Task: estimate the SevenNet-0 (machine-learned potential) result for AgCuPdSn (space group Pm) (-1.2% biaxial strain in the (100) plane).
Answer: volume 16.6 Å³/atom

Task: estimate the PBEsol result for tetragonal Fe1 Sn2 (space group I4/mcm, #140) (no spin).
Answer: calculated band gap 0.00 eV

Q: What does PBE give for orthorhombic Fe1 Mn1 Ni1 Pt1 (space group Pmmm, #47) (+0.8% biaxial strain in the (010) plane)?
A: The longest distance from Pt to its first shell of neighbours is 2.673 Å and the strain normal to the (010) plane is -1.143 %.

Q: What does PBEsol give for orthorhombic Fe1 Ni7 (space group Cmmm, #65) (+2.4% uniaxial strain along [001])?
A: The net magnetic moment is 0.86 μB/atom.

Q: What does rigid-ion Morse (force field) give for MgZn2O3 (space group P3m1) (P3m1 order with 17% unlike pairs)?
A: The volume is 11.8 Å³/atom.

Q: What does r2SCAN+D3(BJ) give for trigonal Mo3 Nb1 S5 Se3 (space group P3m1, #156)?
A: The volume is 19.2 Å³/atom.

Q: What does r2SCAN give for trigonal Ga5 In1 N6 (space group P3m1, #156)?
A: The volume is 12.3 Å³/atom.

Task: estimate the PBE result for orthorhombic Ca2 Cl5 Ge1 Hf2 (space group Immm, #71) (remark: doubtful: it relaxed to a cell whose proportions differ from the given one's by over 8%).
Answer: density of states within about 0.2 eV of the Fermi level 0.315 states/eV per atom

Task: estimate the HSE06@PBE result for tetragonal Bi1 Na1 S2 (space group I41/amd, #141) (+1% biaxial strain in the (001) plane).
Answer: calculated smallest direct gap 1.337 eV
Measurements on Bi1 Na1 S2 (alloy, Fm-3m) find a band gap of 1.4 eV (nanostructure, optical absorption).

Q: What does PBEsol give for Ba3NAs (space group Pm-3m) (+1% uniaxial strain along [111])?
A: The energy relative to the unstrained cell is 0.522 meV/atom and the uniaxial stress, positive in tension is 0.598 GPa.

Q: What does LDA give for trigonal N6 Nb4 Ta1 Ti1 (space group P3m1, #156) (remark: doubtful: it includes the strain energy of another functional's geometry)?
A: The formation energy is -1.60 eV/atom.

Q: What does PBEsol give for Sc3GaN4 (space group C2/c)?
A: The formation energy is -1.55 eV/atom.

Task: estimate the PBEsol result for rhombohedral Ce1 H6 Sr1 (space group R-3m, #166) (+3.38% shear strain between [0001] and [1-100]).
Answer: largest spin moment on one atom 0.146 μB, energy relative to the unstrained cell 1.385 meV/atom and shear stress 1.323 GPa

Task: estimate the PBE result for GeS (space group P63mc).
Answer: calculated smallest direct gap 1.481 eV
Measurements on GeS (Pnma) find a smallest direct gap of 1.7 eV (single crystal, 20 K, photoreflectance).

Q: What does GW (G₀W₀@PBE) give for GaAl3P2As2 (space group Pmm2)?
A: The calculated band gap is 1.89 eV.

Task: estimate the PBEsol result for tetragonal Ge2 Na1 Zn2 (space group I4/mmm, #139) (-1% uniaxial strain along [001]).
Answer: density of states within about 0.2 eV of the Fermi level 0.194 states/eV per atom, energy relative to the unstrained cell 0.792 meV/atom and uniaxial stress, positive in tension -1.189 GPa

Task: estimate the MACE-MPA-0 (machine-learned potential) result for trigonal C4 Hf3 Ti3 (space group P3m1, #156).
Answer: volume 14.0 Å³/atom

Task: estimate the PBEsol result for orthorhombic Ge1 Si1 Ta1 Ti1 (space group Pmm2, #25) (+1.6% biaxial strain in the (010) plane).
Answer: lattice constant a 3.571 Å, lattice constant b 7.497 Å, lattice constant c 4.708 Å, density 8.685 g/cm³, mean distance to the nearest neighbour 2.579 Å and shortest distance from Ta to its first shell of neighbours 2.564 Å

Task: estimate the LDA result for Mg3PbO4 (space group I4mm) (remark: doubtful: it includes the strain energy of another functional's geometry).
Answer: formation energy -2.48 eV/atom

Task: estimate the r2SCAN result for h-BN (space group P63/mmc, #194) (-1.5% biaxial strain in the (0001) plane).
Answer: calculated band gap 4.25 eV
In the lab, unstrained BN (hexagonal (hBN), P63/mmc) shows an optical gap of 5.9 eV (electron energy loss spectroscopy).

Q: What does PET-OMAD-S (machine-learned potential) give for ZrGa2-type TiAl2 (-1% uniaxial strain along [010])?
A: The lowest optical phonon at the zone centre (negative if imaginary) is 218.4 cm⁻¹.

Task: estimate the PBE result for tetragonal In1 N4 Sc2 Y1 (space group I-4m2, #119) (-2% biaxial strain in the (001) plane).
Answer: volume 12.5 Å³/atom

Q: What does vdW-DF-C09 give for orthorhombic Al2 Ba3 Sn2 (space group Immm, #71)?
A: The density of states within about 0.2 eV of the Fermi level is 0.356 states/eV per atom.

Task: estimate the PBE+U result for ScCu2GaO4 (space group P-3m1) (+0.8% uniaxial strain along [0001]).
Answer: energy relative to the unstrained cell 0.751 meV/atom and uniaxial stress, positive in tension 2.625 GPa